First-principles data

formula	symmetry	system	theory	remark	result	observed
rhombohedral Ga4AlP2Bi3	R3m, no. 160	-	PET-OMat-S (machine-learned potential)	-	arithmetic mean of the Voigt and Reuss shear moduli 23.75 GPa; VRH Young's modulus 60.42 GPa; elastic stiffness constant C11 76.11 GPa; elastic stiffness constant C12 29.81 GPa; elastic stiffness constant C13 23.82 GPa; elastic stiffness constant C33 90.53 GPa	-
trigonal VMoSSeTe2	P3m1, no. 156	under an applied pressure of 1 GPa	SCAN	-	net magnetic moment μ 0.15 μB/atom	-
β-Ca3Al2N4	-	-	PBE	-	calculated minimum direct band gap 2.537 eV	-
HfZr2O6	P-3m1	-	HSE06@PBE	-	calculated minimum direct band gap 5.641 eV	-
Zn5S4Se	R3m	-	PBEsol	-	a-axis lattice constant 3.825 Å; c lattice constant 46.98 Å; density 4.469 g cm⁻³; mean NN distance 2.330 Å; minimum first-shell distance around S 2.315 Å; maximum first-shell bond length around sulfur 2.335 Å	-
tetragonal Ba2VRuO6	P4/mmm, no. 123	applied [100]–[001] shear of +3.6%	PBE	-	calculated VBM–CBM gap 0.00 eV	-
cubic BiPb2TaO6	Fm-3m, no. 225	-	RPBE	-	directionally averaged hole effective mass (harmonic mean) 0.351 m₀	-
trigonal PtSeTe	P3m1, no. 156	-	PBE	-	average DOS within approximately ±0.2 eV of the Fermi level 0.335 states/eV per atom; ⟨vF⟩ 5.386 10⁵ m/s	-
cubic thallium iodide	-	-	r2SCAN	-	average electron effective mass 0.31 m₀	-
zinc-blende GaN	F-43m	+3% uniaxial strain along [111], other dimensions held	PBE	-	mean NN distance 1.982 Å; minimum first-shell distance around Ga 1.982 Å; maximum first-shell bond length around gallium 2.012 Å	-
cubic Al4AsSb3	P-43m, no. 215	-	PBE	-	average electron effective mass 0.17 m₀	-
Ca3Mn2O6	R-3c	-	r2SCAN	-	largest local magnetic moment (spin contribution) 4.400 Bohr magnetons	-
hexagonal MnTe (manganese telluride)	P63/mmc, no. 194	+3.6% (0001) biaxial strain	PBEsol+SOC	-	⟨vF⟩ 2.877 10⁵ m/s; largest local magnetic moment (spin contribution) 3.812 Bohr magnetons	MnTe (P63/mmc): ordered moment = 4.62 μB (for Mn, at 2 K, by neutron diffraction, on a single crystal)
trigonal Ga2AlP3	P3m1, no. 156	-	revPBE	-	calculated minimum direct band gap 1.835 eV	-
AlBNP	P-6m2	-	MACE-MPA-0+D3(BJ) (machine-learned potential)	doubtful: it relaxed to a cell whose proportions differ from the given one's by over 8%	E_form -0.42 eV per atom	-
trigonal MgZn7S8	P3m1, no. 156	-	PBE	-	E_form -0.88 eV per atom	-
orthorhombic ScGe2NbO6	Amm2, no. 38	-1% (001) biaxial strain	PBE	-	a-axis lattice constant 7.847 Å; unit-cell edge length b 5.824 Å; c lattice constant 6.089 Å; density 4.525 g cm⁻³; mean NN distance 1.927 Å; minimum first-shell distance around Nb 1.823 Å	-
orthorhombic GeSi3O8	Cmmm, no. 65	-	PBE	-	directionally averaged hole effective mass (harmonic mean) 1.259 m₀	-
CsErSe4	P4/nbm	-1.6% uniaxial strain along [001]	SevenNet-l3i5 (machine-learned potential)	not the ground state	volume per atom 29.8 Å³/atom	-
cubic LaB6 (lanthanum hexaboride)	Pm-3m, no. 221	-	r2SCAN	-	a-axis lattice constant 4.152 Å; density 4.726 g cm⁻³; mean NN distance 1.859 Å	a = 4.153 Å (cubic hexaboride, 10 K, neutron powder diffraction), density = 4.61 g/cm³ (cubic)
hexagonal Nb5P6	P63/mcm, no. 193	-	MACE-MPA-0 (machine-learned potential)	-	arithmetic mean of the Voigt and Reuss shear moduli 74.55 GPa; VRH Young's modulus 185.1 GPa; elastic stiffness constant C11 217.1 GPa; elastic stiffness constant C12 62.46 GPa; elastic stiffness constant C13 84.64 GPa; elastic stiffness constant C33 177.7 GPa	-
tetragonal perovskite barium titanate	-	-	TPSS	doubtful	directionally averaged hole effective mass (harmonic mean) 1.255 m₀	-
trigonal TaNbWC3	P3m1, no. 156	-	WC	doubtful: the k-mesh, or the interpolation on it, may be too coarse	average DOS within approximately ±0.2 eV of the Fermi level 0.406 states/eV per atom	-
SnTe (tin telluride)	-	two-dimensional crystal	PBEsol	-	valence band maximum below the vacuum level 3.96 eV	-